Within HSE06, Ca3Ti2O7 (space group Cmc21) is found to have a net spin moment of 0.00 μB/atom.

Within an optimally tuned hybrid (PBE-based), Cd2ZnBeS4 (space group I-4) is found to have a tuned fraction of short-range exact exchange of 30.9 % and a mean-square spread of the Wannier orbital chosen for optimal tuning of 2.77 Å².

Within r2SCAN+rVV10, Al3PS3 (space group Pmn21, no. 31) is found to have a shear elastic modulus of 29 GPa and an elastic modulus of 72 GPa.

Experimentally, SiO2 (P42/mnm) has an optical gap of 8.75 eV (single crystal, 290 K, optical absorption threshold). Within r2SCAN0, stishovite (SiO2) (space group P42/mnm, no. 136) is found to have a calculated energy gap of 9.49 eV.

Within r²SCAN, the (110) surface of Cu5Nb4O12 (space group C2/m) is found to have an ionization potential (IP) of 4.05 eV.

Within HSEsol, ZnGa14GeN16 (space group P-4m2, no. 115) is found to have a net spin moment of 0.00 μB/atom.

a LiZnBe3AsTe3(0001) slab (space group P3m1, no. 156) was studied in r²SCAN, where its surface energy equals 0.33 J/m².

Within r²SCAN, monoclinic Ag3VO4 is found to have a mass per unit volume of 6.30 g/cm³, an energy above the convex hull of competing phases of -49 meV per atom and a cohesive energy (E_coh) of 4.34 eV atom⁻¹.

Within r²SCAN, the (103) surface of ScTi2N3 (space group Immm) is found to have an E_vac − E_F of 2.46 eV.

Within HSE06, Mg10V2O13 (space group P-1) is found to have a calculated energy gap of 3.10 eV.

NaCuCdGeS4 (space group I-4) was studied in HSE06+D3, where its average volume per atom equals 21.4 Å³ per atom.

Within PBEsol, MgZn2Te3O12 (space group P4/m, no. 83) is found to have a calculated energy gap of 1.05 eV.

Within HSE06, AgTa2O6 (space group Pbcn, no. 60) is found to have a calculated energy gap of 2.21 eV.

Within HSE06, chalcopyrite InAlAs2 is found to have a calculated smallest direct gap of 1.57 eV, a calculated band-gap energy (incl. SOC) of 1.47 eV, a mass per unit volume of 4.76 g/cm³ and an energy above the convex hull of competing phases of 3 meV per atom.

a SrNd2Os3Si9(62-1) slab (space group Cm, no. 8) was studied in r²SCAN, where its surface energy equals 1.38 J/m².

La4W6O23F (space group P-1, no. 2) was studied in HSE06, where its largest site-resolved magnetic moment equals 0.36 Bohr magnetons, its magnetisation μ_0M equals 0.00 T and its min(E_non-FM) − E_FM equals -12 meV per magnetic atom.

GdSI (space group Pmmn) was studied in r2SCAN+rVV10, where its net spin moment equals 0.00 μB/atom.

Experimentally, SrNbO3 (Pnma) has a volume of 13.07 Å³/atom (diffraction). SrNbO3 (space group Cmcm) was studied in r²SCAN, where its average volume per atom equals 13.2 Å³ per atom.

In experiments on AgFeS2 (I-42d), the band gap is 0.88 eV (nanostructure, optical measurements on nanowire ensembles). Within r²SCAN, AgFeS2 (space group Pna21, no. 33) is found to have a calculated energy gap of 0.76 eV.

Experimentally, CaSnO3 (R-3) has a band gap of 4.4 eV (powder, optical absorption). Within HSE06, CaSnO3 (space group R-3, no. 148) is found to have a calculated energy gap of 4.79 eV.

a Pd7Se6(100) slab (space group Pm-3m, no. 221) was studied in r²SCAN, where its r2SCAN energy change on adsorption of CH4 without dissociation equals -0.25 eV.

an Al3VO6(10-1) slab (space group P-1, no. 2) was studied in r2SCAN+U, where its surface energy equals 1.80 J/m².

Within r²SCAN, W3Al (space group P4/nmm, no. 129) is found to have a calculated energy gap of 0.00 eV.

Within r²SCAN, Lu2Bi2Hf3O12 (space group P-1) is found to have an average volume per atom of 13.4 Å³ per atom.